Calculated properties

crystal & symmetry & system & theory & remark & result & observed \\
\hline
Ge2SSe3 & - & sheet, on the lattice of Sn2SSe3 & DFT (PBEsol) & doubtful & E_vac − E_CBM 6.1 eV & - \\
tistarite (titanium(III) oxide) & - & -0.5% strain applied along the [11-20] axis & PET-OMat-S (machine-learned potential) & - & E_strain 0.127 meV per atom; axial stress under uniaxial loading (tensile positive) -0.871 GPa & - \\
RhNi4 & R-3m & - & WC & - & near-Fermi-level density of states (DOS, window half-width ≈ 0.2 eV) 1.632 states/eV per atom; degree of spin polarisation around EF -56.04 %; maximum local spin moment 0.763 Bohr magnetons & - \\
Ca3Ni3Cu5Sn4 & P6_3mc & - & DFT (PBE) & - & E_form -0.3 eV atom⁻¹ & - \\
ordered W0.75Mo0.25Te2 & P-6m2 & - & r2SCAN meta-GGA & doubtful: it includes the strain energy of another functional's geometry & E_form -0.1 eV atom⁻¹ & - \\
Mn2FeTe3 & R-3c & - & DFT (PBEsol) & - & near-Fermi-level density of states (DOS, window half-width ≈ 0.4 eV) 1.096 states/eV per atom; maximum local spin moment 2.952 Bohr magnetons & - \\
Ti2Nb3VN6 & Cm & -2% biaxial strain in the (001) plane & DFT (PBE) & - & lattice parameter a 9.544 Å; unit cell dimension b 4.229 Å; c 6.178 Å; mass per unit volume 7.140 g/cm³; average nearest-neighbor distance 2.080 Å; shortest N–X distance (X in the first shell) 2.030 Å & - \\
ordered SnS1.75Se0.25 & R3m & - & HSE06 hybrid DFT & - & theoretical smallest direct gap 1.738 eV & - \\
WMo2ReSe8 & Pmm2 & +1% biaxial strain in the (010) plane & optB86b-vdW & - & near-Fermi-level density of states (DOS, window half-width ≈ 0.4 eV) 0.235 states/eV per atom & - \\
Ba2PdO3 & Immm & (001) in-plane biaxial strain of -1.5% & r2SCAN meta-GGA & - & average volume per atom 17 A^3/atom & unstrained Ba2PdO3 (Immm): volume = 17.39 Å³/atom (diffraction) \\
KLi3H8N4 & I-4 & - & PET-OMAD-S (machine-learned potential) & without LO-TO splitting & maximum zone-center phonon frequency (no LO-TO splitting) 3386 cm⁻¹ & - \\
PbSnPCl & R3m & - & DFT (PBEsol) & - & lowest optical phonon frequency at Γ (imaginary shown as negative) 69.63 cm⁻¹ & - \\
diplatinum silicide (Pt2Si) & P6_3/mmc & under 10 GPa & PET-OMat-S (machine-learned potential) & - & average volume per atom 14 A^3/atom & Pt2Si (I4/mmm) at ambient pressure: volume = 15.49 Å³/atom (diffraction) \\
Pb2SnTiO6 & Pmm2 & - & MACE-MPA-0 (machine-learned potential) & - & Voigt–Reuss–Hill shear modulus 33.32 GPa; E_VRH 86.75 GPa; Poisson's ratio (Hill) 0.302; polycrystalline P-wave velocity 3.933 km s⁻¹; transverse wave speed cT in a polycrystalline solid 2.095 km s⁻¹; Debye temperature ΘD from the average sound velocity 283.8 K & - \\
Hf2TiS6 & P-3m1 & +0.8% biaxial strain in the (0001) plane & optB88-vdW & - & directionally averaged hole effective mass (harmonic mean) 0.610 m_0 & - \\
SnGeN2 & Ima2 & +1.5% biaxial strain in the (001) plane & PBE+D3 & - & theoretical band-gap energy 0.7 eV & - \\
ordered Sn0.25Si0.75O2 & C2 & in the unit cell of GeSi3O8 & DFT (PBE) & - & average electron effective mass 0.75 m_0 & - \\
tungsten sulfoselenide (WSeS) & P-6m2 & (0001) in-plane biaxial strain of +1.2% & DFT-LDA & - & directionally averaged hole effective mass (harmonic mean) 0.693 m_0 & - \\
Mg2YNi9 & R-3m & - & DFT (PBE) & - & lattice parameter a 4.842 Å; c 23.54 Å & - \\
TaNiAl2 & I4/mmm & under 1.5 GPa & r2SCAN meta-GGA & - & near-Fermi-level density of states (DOS, window half-width ≈ 0.2 eV) 0.757 states/eV per atom; Fermi velocity averaged over the Fermi surface 2.839 10⁵ m/s & - \\
rutile HfO2 & P42/mnm & - & PBE0@PBE & - & theoretical smallest direct gap 6.444 eV & HfO2 (monoclinic, P21/c): smallest direct gap = 5.61 eV (powder, 300 K, diffuse reflectance) \\
YMn3Nb3Ge6 & P6mm & -1.6% biaxial strain in the (0001) plane & r2SCAN meta-GGA & - & theoretical band-gap energy 0.0 eV & - \\
γ′-Fe3PdN & - & - & DFT-LDA & - & net magnetic moment μ 1.6 μB per atom & - \\
B13Ge2 & R-3m & - & r²SCAN+SOC & - & average volume per atom 9 A^3/atom & - \\
Ga6AsSb5 & Cm & - & WC & - & E_form -0.1 eV atom⁻¹ & - \\
tantalum phosphide (TaP) & I4_1md & [100]–[001] shear strain: +3.38% & DFT (PBEsol) & - & E_strain 6.253 meV per atom; stress in shear 3.949 GPa & - \\
Pd5CoSn2 & Pmm2 & under 2.5 GPa & DFT (PBE) & - & average volume per atom 16 A^3/atom & - \\
Sr2TiMoO6 & P4/mmm & - & r2SCAN meta-GGA & doubtful: it includes the strain energy of another functional's geometry & E_form -3.0 eV atom⁻¹ & - \\
rock salt rubidium bromide & Fm-3m & (001) in-plane biaxial strain of +2% & DFT (PBE) & - & static relative permittivity 6 & unstrained RbBr (Fm-3m): static permittivity = 4.88 (single crystal, 298 K) \\
titanium monosulfide (TiS) & P4/nmm & in the unit cell of ZrS & DFT (PBE) & - & theoretical band-gap energy 0.0 eV & - \\
MoPt2 & Immm & [001]–[010] shear strain: +1.5% & DFT (PBEsol) & - & near-Fermi-level density of states (DOS, window half-width ≈ 0.2 eV) 0.599 states/eV per atom; Fermi velocity averaged over the Fermi surface 5.387 10⁵ m/s; E_strain 2.151 meV per atom; stress in shear 3.070 GPa & - \\
ordered Ga0.5Al0.5N & P3m1 & - & DFT (PBE) & - & average volume per atom 11 A^3/atom & - \\